Calculated properties

BLYP run on CuScGaO4 in R3m (remark: doubtful: it includes the strain energy of another functional's geometry) finished: formation energy per atom = -2.09 eV/atom
PET-OMat-S+D3(BJ) (machine-learned potential) run on W2SSe3 in P3m1, ε_[1-100] = -0.5%, uniaxial finished: average volume per atom = 19.3 Å^3/atom
r2SCAN+D3(BJ) run on LiCuBr2 in P-4m2, (001) biaxial strain, ε = -0.75% finished: E(ε) − E(0) = 0.199 meV/atom, mean in-plane stress (negative in compression) = -0.179 GPa
rev-vdW-DF2 run on hydrogen bromide in I4mm finished: total energy with respect to the Cmc21 structure = 40.99 meV/atom
DFT-PBEsol run on TiWNiCu in P4mm finished: average volume per atom = 13.3 Å^3/atom
MACE-MPA-0 (machine-learned potential) run on c-boron monophosphide, (001) biaxial strain, ε = -3% (remark: without LO-TO splitting) finished: top zone-centre optical mode = 517 cm-1 [measured: unstrained BP (zinc blende, F-43m): highest zone-centre phonon 794 cm⁻¹ (300 K, Raman scattering)]
DFT-PBEsol run on HgMg4S5 in R3m finished: Debye temperature (elastic) = 270.3 K
AM05 run on HfVN2 in P-3m1 finished: theoretical electronic band gap = 0.00 eV
optB88-vdW run on HfPtSe3Te in P3m1, (0001) biaxial strain, ε = +2% finished: density of states within about 0.2 eV of the Fermi energy = 0.148 states/eV per atom, E(ε) − E(0) = 8.372 meV/atom, mean in-plane stress (negative in compression) = 2.550 GPa
DFT-PBEsol run on Sr2HfTiO6 in I4/m (remark: doubtful) finished: harmonic average of the effective mass of holes over crystal directions = 2.015 m0
DFT (LDA) run on Ag3CdNiSe4 in P-43m, ε_[001] = -0.5%, uniaxial finished: net spin moment = 0.10 μB/atom
SevenNet-0+D3(BJ) (machine-learned potential) run on Cs5LiS6 in Amm2 (remark: doubtful: it relaxed to a cell whose proportions differ from the given one's by over 8%) finished: average volume per atom = 34.7 Å^3/atom
DFT-r2SCAN run on Sn3Pb2Si in Cm, with the lattice vectors of Sn3Ge2Si finished: density of states within about 0.2 eV of the Fermi energy = 0.502 states/eV per atom
HSE06@PBE run on Al2SbBr in Cm finished: theoretical electronic band gap = 0.67 eV
DFT-PBEsol run on dhcp metallic silver, +2.4% biaxial (0001) strain at constant perpendicular cell length finished: theoretical electronic band gap = 0.00 eV [measured: unstrained Ag (Fm-3m): band gap 0 eV (a metal, no gap)]
DFT-PBE run on GaNbTe2 in P-3m1, on the lattice of ScNbTe2 finished: average nearest-neighbor distance = 2.834 Å, average distance from the Ga site to its 6 nearest neighbors = 2.962 Å